First-principles data

Sn2P2Se6 (space group P21/c) was studied in PBE0, where its theoretical E_gap equals 2.6 eV. As measured, Sn2P2Se6 (P21/c) has a band gap of 1.73 eV (single crystal).
Within DFT (LDA), half-Heusler DyNiSb (remark: 4f levels left out) is found to have a theoretical E_gap of 0.3 eV. Measurements on it find a band gap of 0.13 eV (quoted experiment).